With MACE-MPA-0 (machine-learned potential), we obtain for orthorhombic Fe-Co-Ni compound Fe₁₄CoNi (space group Cmmm) a mean atomic volume of 12 Å³/atom.
With PBEsol, we obtain for rhombohedral ordered Ta₀.₅Nb₀.₅C (space group R3̄m) (uniaxial strain ε = -0.75% along [11̄00]) a mean atomic volume of 11 Å³/atom.
Calculations on cubic LaOF (space group F4̄3m) with PBEsol yield a mean atomic volume of 15 Å³/atom. When LaOF (R-3m) is measured, the volume is 15.96 Å³/atom (diffraction).
Calculations on triclinic Al₂Ga₄P₃As₃ (space group P1) (uniaxial strain ε = -1% along [010]) with PBEsol yield a mean atomic volume of 21 Å³/atom.
Calculations on cuprite (Cu₂O) with revPBE yield a mean atomic volume of 14 Å³/atom. In the lab, it shows a volume of 12.97 Å³/atom (diffraction).
Calculations on tetragonal lanthanum ruthenium arsenide (LaRu₂As₂) (space group I4/mmm) with PET-MAD-S 1.6 (machine-learned potential) yield a mean atomic volume of 19 Å³/atom.
Calculations on cubic Cu-Ni-Sn compound Cu₂NiSn (space group F4̄3m) (external pressure of 10 GPa) with PET-OMat-S (machine-learned potential) yield a mean atomic volume of 13 Å³/atom. Experimentally, Cu2NiSn (Fm-3m) at ambient pressure has a volume of 13.26 Å³/atom (diffraction).
With PBEsol, we obtain for BaZnFeH6 (space group F-43m) a mean atomic volume of 10 Å³/atom.
With PET-OMat-S (machine-learned potential), we obtain for B20 RhSi a mean atomic volume of 13 Å³/atom. In experiments on RhSi (P21/c), the volume is 13.04 Å³/atom (diffraction).
Calculations on SiGe5N8 (space group Pm) with r2SCAN yield a mean atomic volume of 12 Å³/atom.
With PBEsol, we obtain for orthorhombic AgInAsCl (space group I2₁2₁2₁) a mean atomic volume of 27 Å³/atom.
Calculations on monoclinic tantalum oxide (Ta₆O) (space group C2/m) (-3% isotropic strain within the (001) plane) with MACE-MPA-0 (machine-learned potential) yield a mean atomic volume of 16 Å³/atom.